Simulation summary

formula	space group	case	experimental value	theory	remark	result
GeIn2S4	I-4m2	-	-	optB88-vdW	-	density of electronic states g(E) within roughly 0.2 eV on either side of the Fermi level 0.174 states/eV per atom
Lu4Te3S4	C2/m	-	-	GGA-PBEsol	-	ΔEf -1.64 eV per atom
Al2CuInO5	P3m1	lattice parameters set to Sc2CuInO5 values	-	TASK	-	magnetization M 0.01 Bohr magnetons per atom
Nb2Mn	I4/mmm	-	-	GGA-PBEsol	-	lowest optical phonon frequency at Γ (imaginary shown as negative) 173.6 cm^-1
CuS	P21/c	on the lattice of AuS	-	DFT-LDA	-	density of electronic states g(E) within roughly 0.4 eV on either side of the Fermi level 0.550 states/eV per atom
CoPtAg2Al4	P4mm	-	-	GGA-PBEsol	-	unit-cell parameter a 2.923 Å; lattice parameter c 13.47 Å; calculated density 8.335 g/cm^3; average nearest-neighbor distance 2.620 Å
SiGe4	R-3m	-2% biaxial strain in the (11-20) plane	-	Tersoff (force field)	-	volume per atom 21.4 Å3/atom
zinc blende Si0.5Ge0.5	F-43m	+1% [001] uniaxial strain	-	r²SCAN	-	conduction-band effective mass 0.27 m0
AuCu	Pm-3m	lattice parameters set to PdCu values	unstrained AuCu (alloy, Fm-3m): bulk modulus = 163 GPa ((C11+2C12)/3 from measured elastic constants)	r²SCAN	-	bulk modulus 251 GPa
V5CoPb2	P-4m2	-	-	MACE-MPA-0 (machine-learned potential)	-	single-crystal elastic constant C44 34.79 GPa; VRH Poisson's ratio 0.370; polycrystalline longitudinal elastic wave velocity vl 4.166 km s⁻¹; transverse elastic wave velocity in the polycrystal 1.892 km s⁻¹; ΘD (elastic) 256.0 K
BiTe2I4	P-1	-	-	DFT-LDA	-	ΔEf -0.55 eV per atom
BaBi2S4	Cmcm	-	-	r²SCAN	-	theoretical smallest direct gap 1.223 eV
CdHg4SeTe4	Imm2	-	-	r2SCAN-L	-	ΔEf -0.22 eV per atom
Ta5Mn4Co	P4/mmm	-	-	WC	-	magnetization M 0.15 Bohr magnetons per atom
ScP	P-6m2	-	-	PET-OMAD-S (machine-learned potential)	-	total energy with respect to the NiAs structure type 201.1 meV/atom
CaFeAs2O6	R3	-	-	PET-OMat-S (machine-learned potential)	-	lowest optical phonon frequency at Γ (imaginary shown as negative) 49.29 cm^-1
CdHf2Mo	P4/mmm	-	-	GGA-PBEsol	-	ΔEf -0.13 eV per atom
Pt3Ni4Sn	C2/m	-	-	GGA-PBEsol	without LO-TO splitting	highest Γ-point phonon frequency 244 cm^-1
Ta3N5	Cmcm	uniaxial [001] strain of +3%, laterally clamped	-	HSE12s	-	theoretical VBM–CBM gap 2.20 eV
C28H14I2N4	P-1	-	-	rVV10	-	ΔEf 0.00 eV per atom
MnGa4	Im-3m	-	-	PBEsol+SOC	not the ground state	magnetization M 0.11 Bohr magnetons per atom
SbGaSe2Te	R3m	-	-	rev-vdW-DF2	doubtful: the average over energy may be far from the value at the Fermi level itself, and can even change the other way	density of electronic states g(E) within roughly 0.2 eV on either side of the Fermi level 0.327 states/eV per atom
In2TiFCl4	P4/mmm	-	-	GGA-PBEsol	-	magnetization M 0.12 Bohr magnetons per atom
LaZnGeI	R-3m	(0001) in-plane biaxial strain of +1.2%	-	rev-vdW-DF2	-	volume per atom 29.4 Å3/atom
Pd2CuGa	P4/mmm	(001) in-plane biaxial strain of +0.8%	-	GGA-PBEsol	-	theoretical VBM–CBM gap 0.00 eV
HfZr5Se6	P-62m	-	-	r2SCAN+D3(BJ)	-	ΔEf -1.18 eV per atom
Ba2MgSe2F2	P-4m2	lattice parameters set to Ba2CdSe2F2 values	-	r²SCAN	-	single-crystal elastic constant C33 58.47 GPa; single-crystal elastic constant C44 30.02 GPa; VRH Poisson's ratio 0.269; polycrystalline longitudinal elastic wave velocity vl 4.061 km s⁻¹; transverse elastic wave velocity in the polycrystal 2.284 km s⁻¹; ΘD (elastic) 258.4 K
β-MoGe2	I4/mmm	-1.2% biaxial strain in the (100) plane	-	PET-OMat-S (machine-learned potential)	-	strain energy 4.587 meV/atom; average of the two in-plane principal stresses (tension taken as positive) -4.055 GPa
Cu7Ag2	P-31m	applied [0001]–[1-100] shear of +4.5%	-	EAM (force field)	-	strain energy 3.371 meV/atom; tangential stress 1.813 GPa
RuCu4Al2	I4mm	-	-	optB86b-vdW	doubtful: it includes the strain energy of another functional's geometry	ΔEf 0.09 eV per atom
Ni3Pd	I4/mmm	-	-	r²SCAN	-	volume per atom 11.7 Å3/atom
BrI	Cmcm	-2% biaxial strain in the (001) plane	-	rSCAN	-	conduction-band effective mass 0.82 m0